According to DFT (PBE), Mg3ZnSe4 (Cm) has a theoretical smallest direct gap of 2.006 eV. According to DFT-LDA, PbGeSSe (Pmn2$_{1}$) (on the lattice of SnGeSSe) has a theoretical smallest direct gap of 0.929 eV. According to HSEsol, Sn7Ge3Si2 (P3m1) has a theoretical smallest direct gap of 0.151 eV. According to GFN1-xTB (tight binding), molybdenum tungsten selenide (MoWSe$_{4}$) (P$\bar{6}$m2) (remark: doubtful: it relaxed to a cell whose proportions differ from the given one's by over 8%) has a theoretical smallest direct gap of 1.284 eV. Experimentally, MoWSe4 (alloy, P63/mmc) has a smallest direct gap of 1.6 eV (80 K, reflectance). At the GW (G₀W₀@PBEsol) level, tetragonal GeO$_{2}$ (+1.6% uniaxial strain along [100], other dimensions held) shows a theoretical smallest direct gap of 3.452 eV. In the lab, unstrained GeO2 (rutile, P42/mnm) shows a band gap of 4.68 eV (10 K, optical absorption). According to PBE+D2, AlB$_{2}$N$_{3}$ (Cm) has a theoretical smallest direct gap of 3.521 eV. According to HSE06@PBE, Rb2Te (P63/mmc) has a theoretical smallest direct gap of 2.504 eV. At the DFT (PBE) level, CsKPtCl3Br3 (R3m) shows a theoretical smallest direct gap of 1.667 eV. According to r2SCAN meta-GGA, indium gallium phosphide (In$_{2}$GaP$_{3}$) (I$\bar{4}$m2) (-2% biaxial strain in the (001) plane) has a theoretical smallest direct gap of 1.288 eV. At the PBE0 level, Cd$_{2}$Sn$_{2}$S$_{3}$Se (Cm) shows a theoretical smallest direct gap of 1.664 eV. According to HSE06 hybrid DFT, a sheet of Ge$_{2}$PBr (-2.4% biaxial strain in its plane) has a theoretical smallest direct gap of 1.927 eV. According to PBE0@PBE, osmium germanide (Os$_{2}$Ge$_{3}$) (P$\bar{4}$c2) has a theoretical smallest direct gap of 2.017 eV. At the MS2 level, InAl2N3 (Cm) shows a theoretical smallest direct gap of 1.773 eV. According to HSE06@PBE, tin platinum sulfide (SnPtS$_{4}$) (P2/m) (+2% biaxial strain in the (100) plane) has a theoretical smallest direct gap of 1.383 eV. According to DFT (PBEsol), barium calcium zirconium oxide (BaCaZr$_{2}$O$_{6}$) (P4/mmm) has a theoretical smallest direct gap of 3.489 eV. At the DFT (PBEsol) level, cesium sodium copper sulfide (CsNa$_{2}$CuS$_{2}$) (P4mm) shows a theoretical smallest direct gap of 0.588 eV.